Formula	Space group	Case	Method	Remark	Result	observed
In4N2PAs	I-42m, #121	-	r²SCAN	without LO-TO splitting	top zone-centre optical mode 467 1/cm	-
ordered Cs0.25Rb0.75Cl2	Cm, #8	lattice fixed to that of CsRb3Br8	GGA-PBEsol	-	minimum optical phonon frequency ω_min at the Γ point (imaginary modes negative) 19.19 1/cm; orientationally averaged electronic relative permittivity ε_r,∞ 2.801; isotropically averaged refractive index n(λ → ∞) 1.674	-
ZnPbF6	R-3	+3% uniaxial strain along [1-100]	AM05	-	volume per atom 14.2 Å3/atom	unstrained ZnPbF6 (R-3): volume 13.86 Å³/atom (diffraction)
chalcopyrite CuBSe2	I-42d	-1.5% uniaxial strain along [001]	HSE	-	calculated lowest direct bandgap 2.311 eV; ΔE vs. the undeformed cell 1.009 meV/atom; stress along the uniaxial loading direction (positive for tension) -1.194 GPa	-
Ti3Nb2Pd	P4/mmm, #123	-	GGA-PBEsol	doubtful	phonon resistivity ρ_ph perpendicular to c at T = 300 K 57.87 micro-ohm cm; phonon-limited electrical resistivity ρ_c at 300 K 197.2 micro-ohm cm; total EPC strength λ 1.548; 300 K electron mean free path 1.133 nm	-
Zn5Cu4	I4/mmm, #139	4 GPa	r²SCAN	-	lattice constant a 8.045 Å; length of lattice vector c 3.410 Å; D_calc 8.744 g/cm³; average nearest-neighbor distance ⟨d_NN⟩ 2.530 Å; minimum first-shell coordination distance d_min of Cu 2.527 Å; longest center-to-vertex distance in the Cu coordination polyhedron 2.687 Å	-
Ag2AuTlTiTe4	P-42m, #111	-	HSE	-	formation energy from the elements -0.41 eV per atom	-
RuAgZn2	Fm-3m, #225	-	r²SCAN	-	electronic DOS in a window of about ±0.2 eV centered on the Fermi energy 0.336 states/eV per atom; mean carrier speed at the Fermi energy 5.742 10⁵ m/s; free-carrier plasma energy averaged over all directions 4.908 eV; direction-averaged ρλ 15.11 10⁻¹⁶ Ω m²	-
MgHg3S2Te2	Amm2	-	r²SCAN	without LO-TO splitting	top zone-centre optical mode 307 1/cm	-
2H-TaSe2	P63/mmc, #194	uniaxial strain ∥ [1-100]: -0.8%	HSE06+D3(BJ)	-	electronic DOS in a window of about ±0.2 eV centered on the Fermi energy 0.644 states/eV per atom; ΔE vs. the undeformed cell 0.624 meV/atom; stress along the uniaxial loading direction (positive for tension) -1.251 GPa	-
TiMo3S2Se6	P3m1, #156	(0001) biaxial strain, ε_∥ = -4.5%, ε_⊥ = 0	r2SCAN+rVV10	-	electronic DOS in a window of about ±0.4 eV centered on the Fermi energy 0.183 states/eV per atom	-
BaRu2Sn	R-3m, #166	-	r²SCAN	without LO-TO splitting	top zone-centre optical mode 237 1/cm	-
Sc2ZrAlN	P4/mmm	-	GGA-PBEsol	-	minimum optical phonon frequency ω_min at the Γ point (imaginary modes negative) 213.3 1/cm; phonon resistivity ρ_ph perpendicular to c at T = 300 K 23.15 micro-ohm cm; phonon-limited electrical resistivity ρ_c at 300 K 21.43 micro-ohm cm; total EPC strength λ 0.264; 300 K electron mean free path 7.333 nm	-
Sn3MgO4	Amm2	+4.5% shear strain between [010] and [100]	DD-RSH-CAM	-	calculated bandgap energy 1.77 eV	-
LaLu3N2Se2F2	Cm, #8	-	GGA-PBEsol	-	formation energy from the elements -2.33 eV per atom	-
BaIn2O4	P6322, #182	-	HSE	-	calculated bandgap energy 2.87 eV	BaIn2O4 (monoclinic, P21/c): band gap 2.8 eV (powder, diffuse reflectance)